{"compound": "As3 Ga4 Sb1", "space_group": "Amm2", "method": "PBEsol", "B0 [GPa]": 64}
{"compound": "Ag2 Co1 Cu1", "space_group": "P6̄m2", "method": "EAM (force field)", "lowest Γ-point phonon frequency excluding acoustic modes (imaginary reported as negative) [1/cm]": 56.47}
{"compound": "WC-type TaC", "method": "PBE", "remark": "without LO-TO splitting", "ω_max(Γ) [1/cm]": 496}
{"compound": "As3 Co1 La1", "space_group": "C2/m", "system": "cell parameters taken from LaCoP₃", "method": "PBEsol", "avg. NN distance rNN [Å]": 2.389, "mean radius of the first coordination shell around the arsenic site [Å]": 2.416}
{"compound": "Al2 In1 N6 Sc3", "space_group": "C2", "system": "-3% [001] uniaxial strain", "method": "PET-OMat-S (machine-learned potential)", "energy relative to the unstrained structure [meV per atom]": 10.89, "uniaxial tensile stress (negative in compression) [GPa]": -11.08}
{"compound": "Nb1 O6 Pb2 Sb1", "space_group": "Pmm2", "method": "HSE06@PBE", "calculated minimum direct band gap [eV]": 2.053}
{"compound": "InGa2N3", "space_group": "C2221", "method": "PBE", "calculated minimum direct band gap [eV]": 0.866}
{"compound": "Al1 Cu1 O6 Ti2", "space_group": "R3", "system": "-0.75% (0001) biaxial strain", "method": "HSE06", "calculated band gap [eV]": 2.23}
{"compound": "Ge2 Pb1 Si1", "space_group": "P4̄m2", "system": "-1% (001) biaxial strain", "method": "rSCAN", "calculated band gap [eV]": 0.00}
{"compound": "Mg1 O1", "space_group": "Fm3̄m", "method": "rVV10", "cell volume per atom [Å³ per atom]": 9.6, "experiment": "volume = 9.35 Å³/atom (300 K, diffraction)"}
{"compound": "La2LuAl3O9", "space_group": "Cmmm", "method": "PBE", "calculated minimum direct band gap [eV]": 3.616}
{"compound": "C5 Si4 Sn1", "space_group": "Imm2", "system": "-3% (001) biaxial strain", "method": "PBE", "average of the two in-plane principal stresses (tension taken as positive) [GPa]": -12.52}
{"compound": "Li4SrCS", "space_group": "P-6m2", "method": "PBE+D3(BJ)", "calculated band gap [eV]": 0.27}
{"compound": "β-Si₃N₄", "system": "+1.2% (0001) biaxial strain", "method": "non-SCC DFTB (tight binding)", "lowest Γ-point phonon frequency excluding acoustic modes (imaginary reported as negative) [1/cm]": 142.7}
{"compound": "Mo1 O9 W2", "space_group": "Cmmm", "system": "(001) in-plane biaxial strain of -2.25%, no out-of-plane cell relaxation", "method": "HSE06@PBE", "calculated band gap [eV]": 1.88}
{"compound": "Ge2 N4 Si1", "space_group": "P2₁/m", "system": "+2% (010) biaxial strain", "method": "PBEsol", "energy relative to the unstrained structure [meV per atom]": 12.72, "average of the two in-plane principal stresses (tension taken as positive) [GPa]": 8.704}